Calculated properties

## MoSn15Ge16Si31As (P1), (100) surface
r2SCAN results
E_surf: 1.1 J/m²

## ThAgZn (P63/mmc), (11-24) surface
r2SCAN results
E_surf: 1.2 J/m²

## anatase TiO2 (I41/amd)
HSE06 results
calculated E_gap: 3.7 eV
measured: band gap = 3.2 eV (anatase, bulk)

## Ag2ZnF4 (Fd-3m)
r2SCAN results
atomic volume: 15 A^3/atom

## LaLuSb (I4/mmm)
r2SCAN results
crystal density: 7.95 g/cm3
atomisation energy per atom: 4.58 eV per atom
DOS at E_F: 0.871 per eV per atom

## As₂CdPd₃Zr₃ (Imm2), neutral vacant palladium site, Pd-rich limit
r2SCAN+rVV10 results
defect formation energy: 1.5 eV

## NbP₄Sc₃ (Pm-3m)
r2SCAN results
net magnetic moment μ: 0.0 μB per atom

## F₁₅Mn₂Ti₂(102) slab (P2₁)
r2SCAN+U+rVV10 results
E_surf: 0.2 J/m²

## HgSb₂(0001) slab (P-3m1)
r2SCAN+rVV10 results
WF: 4.2 eV

## AlPSe₄SiZn₂ (I-4)
r2SCAN results
heat of formation: -0.7 eV per atom

## AlF₆Rh (R-3)
HSE06 results
calculated E_g (direct): 4.38 eV

## Ge₃HfSc₂ (Cmcm)
r2SCAN results
average vacancy-set energy: 1.83 eV

## Sr3Ru8O18 (C2/m)
r2SCAN results
atomic volume: 14 A^3/atom

## Pd3Se (Cmcm), neutral Se vacancy
r2SCAN results
change in net spin moment caused by a single vacancy: 0.00 μ_B

## CuIr(0001) slab (R-3m), slab: large
r2SCAN results
r²SCAN adsorption energy of H₂O: -0.48 eV
r²SCAN adsorption energy of NH₃: -0.91 eV
r²SCAN relative adsorption energy ΔΔE_ads(H₂O − NH₃): 0.43 eV

## F₁₆La₁₆Ni₇O₂₄V (P1)
r2SCAN+U results
remark: the magnetic order is undecided
highest magnetic moment on any atom: 1.69 μ_B
volume magnetization μ_0M: 0.04 T
energetic preference for ferromagnetism over the lowest-lying alternative ordering: -46 meV per magnetic atom

## Fe₄N₃ (I4/mmm)
r2SCAN results
heat of formation: 0.0 eV per atom

## Al₄BeCuLi₃MgS₈Se₂ (P1)
HSE06 results
calculated E_gap: 4.1 eV

## calcium dialuminate (C2/c)
r2SCAN+rVV10 results
bulk modulus B: 125 GPa
measured: bulk modulus = 123 GPa (single crystal, high-pressure synchrotron single-crystal X-ray diffraction)

## Ge₇O₄₈PbTi₁₆ (P222)
HSE06 results
atomic volume: 20 A^3/atom

## Sn₂Ta₆W₅ (P4/mmm), compare: mixture
PBEsol against the same mixture relaxed again results
E(compound) − E(competing-phase mixture) in PBEsol: 29 meV atom⁻¹

## YNiO3 (R-3)
r2SCAN+U results
highest magnetic moment on any atom: 1.47 μ_B
volume magnetization μ_0M: 0.22 T
energetic preference for ferromagnetism over the lowest-lying alternative ordering: 27 meV per magnetic atom
measured: YNiO3 (monoclinic distorted perovskite, insulating state, P21/c): ordered moment = 0.7 μB (powder, for Ni)

## F₂₄Ga₄Li₆PbZn (P312)
HSE06 results
calculated E_g (direct): 5.57 eV
calculated band gap in the presence of spin-orbit coupling: 5.57 eV

## La₃NaTl₄(110) slab (Im-3m)
RPBE results
remark: on the LaTl side of (110), next to La
RPBE activation energy for N₂* dissociation: 0.62 eV

## stibiotantalite (O₄SbTa)
r2SCAN results
crystal density: 7.49 g/cm3
signed distance to the hull of all other phases (positive above): -35 meV atom⁻¹
atomisation energy per atom: 6.07 eV per atom
measured: density = 7.5 g/cm³ (stibiotantalite)

## CaNSr(0001) slab (P3m1), alt. termination
r2SCAN+rVV10 results
E_surf: 0.5 J/m²

## Cd₃Te₄Zn (I-42m)
HSE06 with spin-orbit coupling results
ΔE_g (smallest vertical gap minus band gap, HSE06 with SOC): 0.00 eV
SOC-induced band gap narrowing (HSE06): 0.30 eV

## Ga₄O₉Sc₂(11-22) slab (P6₃/mcm)
r2SCAN results
IP: 7.2 eV

## Ho₇Pt₃ (P6₃mc)
r2SCAN results
remark: 4f moments left out
highest magnetic moment on any atom: 0.18 μ_B
volume magnetization μ_0M: 0.10 T
Fermi-level spin polarization magnitude: 23 %

## AlCuLi (P-3m1)
r2SCAN results
heat of formation: -0.2 eV per atom

## Hf10Ga4Sn3 (P31m), no spin
r2SCAN results
calculated E_gap: 0.0 eV

## Bi₂Ca₂O₇ (Pnma)
G0W0 with spin-orbit coupling results
calculated E_gap: 2.2 eV